DFT results

crystal & space group & case & functional & remark & result & measured \\
\hline
Rb$_2$ZrBr$_6$ & - & thin (111)-oriented layer, about 12 Å thick (on the ordered crystal's own axes), with Tl for the outermost Rb & PBEsol+SOC & - & ionization energy 6.75 eV & - \\
triclinic YAsS$_4$ & P$\bar{1}$, triclinic & - & r2SCAN+D3(BJ) & - & energy of formation -1.10 eV/atom & - \\
trigonal In$_2$AlPAs$_2$ & P$\bar{3}$m1, trigonal & P$_{\mathrm{i}}$[0] defect, 24-atom cell, from the pure elements & optB88-vdW & doubtful: it includes the strain energy of another functional's geometry & defect formation energy 1.22 eV & - \\
monoclinic ZrSnS$_4$(1 0 0) & P2$_1$, monoclinic & 6.2 Å film & HSE12 & - & calculated band gap 2.80 eV & - \\
trigonal Mg$_3$Y$_3$IrAgCu & P3, trigonal & Cu$_{\mathrm{Mg}}$[0] defect, 27-atom cell & r2SCAN+SOC & - & density of states within about 0.4 eV of the Fermi level 0.693 states/eV per atom & - \\
monoclinic AsTe$_2$ & P2$_1$, monoclinic & v$_{\mathrm{Te}}$[0] defect (site 1 of 4), 36-atom cell, As-rich & rVV10 & - & defect formation energy 1.05 eV & - \\
orthorhombic Sr$_2$CdAsSb & Cmc2$_1$, orthorhombic & Si$_{\mathrm{Sb}}$ defect, 1 in 6 & PBEsol & - & calculated widest gap near the Fermi level 0.247 eV; calculated gap between filled and empty levels 0.000 eV & - \\
cubic Cs$_2$SnBr$_6$ & - & - & PBEsol & - & density 4.547 g/cm³; mean distance to the nearest neighbour 2.890 Å; lattice constant a 10.81 Å; mean distance from Cs to its 12 nearest neighbours 3.822 Å & a = 10.77 Å (powder, diffraction) \\
tetragonal RuPtNiAl$_3$(1 1 0) & P4mm, tetragonal & 8.6 Å film & r²SCAN & - & mean distance to the nearest neighbour 2.493 Å; distance between the film's outermost nuclei 6.508 Å; shortest distance between two atoms 2.368 Å & - \\
orthorhombic Y$_3$Au$_4$Si$_4$ & Immm, orthorhombic & - & AM05 & - & energy of formation -0.79 eV/atom & - \\
Mn2CoIn & F-43m & neutral Mn vacancy (next to 4 Co and 4 Mn), 32-atom cell, from the pure elements & PBEsol & doubtful & defect formation energy 1.93 eV & - \\
rhombohedral Y$_8$FeSb$_3$Te$_4$ & R$\bar{3}$m, rhombohedral & - & r²SCAN & - & volume 29.1 Å³/atom & - \\
tetragonal RuPt(1 1 0) & P4/mmm, tetragonal & 11.4 Å film & r²SCAN & - & work function 5.31 eV & - \\
In6Ga2As5Sb3 & Cm & - & PBEsol & - & calculated gap between filled and empty levels 0.000 eV & - \\
cubic TaNbWRu(1 1 0) & F$\bar{4}$3m, cubic & 6.7 Å film & PBEsol & doubtful & density of states within about 0.2 eV of the Fermi level 1.024 states/eV per atom & - \\
YHfIr2 & P4/mmm & Ti substituting for Hf, 1 in 8 & PBEsol & - & density of states within about 0.4 eV of the Fermi level 0.658 states/eV per atom & - \\
tetragonal CoPt$_2$Ni(1 0 0) & I4/mmm, tetragonal & 7.5 Å film & PBEsol+DMFT & - & calculated band gap 0.00 eV & - \\
orthorhombic Fe$_2$PtNi$_9$ & Cmmm, orthorhombic & - & PBEsol & - & volume 11.0 Å³/atom & - \\
trigonal InAl$_5$P$_3$As$_3$ & P3m1, trigonal & In$_{\mathrm{Al}}$[0] defect (site 3 of 5), 36-atom cell, from the pure elements & HSE06 & doubtful: it includes the strain energy of another functional's geometry & defect formation energy 1.19 eV & - \\
tetragonal MgZn$_2$WN$_4$(1 0 0) & I$\bar{4}$2m, tetragonal & 4.7 Å film & HSE06 & - & mean distance to the nearest neighbour 1.876 Å; distance between the film's outermost nuclei 4.378 Å; shortest distance between two atoms 1.788 Å & - \\
monoclinic Y$_7$LuAsP$_3$Te$_4$ & C2/m, monoclinic & far pair & HSE06 & doubtful: it includes the strain energy of another functional's geometry & interaction energy of the pair (negative for attraction) 0.014 eV & - \\
rhombohedral Pd$_2$Te$_3$(11$\bar{2}$0) & R$\bar{3}$m, rhombohedral & 4.0 Å film & PBEsol & - & surface energy 0.50 J/m2 & - \\
orthorhombic Cd$_2$HgTe$_3$ & Pmn2$_1$, orthorhombic & - & optB88-vdW & doubtful: it includes the strain energy of another functional's geometry & energy of formation -0.30 eV/atom & - \\
YMnGeO5 & P-1 & Al substituting for Ge, 1 in 4 & r²SCAN & - & net spin moment of the cell 1 μB; largest spin moment on one atom 3.340 μB & - \\
trigonal Ta$_2$NbB$_6$ & P$\bar{3}$1m, trigonal & v$_{\mathrm{Ta}}$[0] defect, 27-atom cell, from the pure elements & rMS-RPBEl & - & defect formation energy 0.87 eV & - \\
TaCo2Al & Fm-3m & Na substituting for Ta, 1 in 8 & r²SCAN & - & lattice constant a 5.916 Å; mean distance from the doped site to its 8 nearest neighbours 2.662 Å; change in volume per atom -0.232 % & - \\
K2AuBr5 & C2/m & - & PBEsol & - & energy of formation -1.10 eV/atom & - \\
cubic TaRuCoZn & F$\bar{4}$3m, cubic & - & OFR2 & - & density of states within about 0.4 eV of the Fermi level 0.268 states/eV per atom & - \\
tetragonal MgScZr$_2$(1 1 0) & P4mm, tetragonal & 11.1 Å film & PBEsol & - & surface energy 1.43 J/m2 & - \\
orthorhombic Tl$_2$Cu$_2$SnSe$_4$(1 1 0) & Fmm2, orthorhombic & 12.0 Å film & HISS & - & electron affinity 4.56 eV & - \\
Ge11SiC4 & Pm & neutral Ge vacancy (site 7 of 11), 48-atom cell, from the pure elements & MACE-MPA-0 (machine-learned potential) & - & defect formation energy -0.20 eV & - \\
tetragonal K$_2$CdGeSe$_4$(1 0 0) & I$\bar{4}$, tetragonal & 3.8 Å film & HSE06 & - & ionization energy 5.71 eV & - \\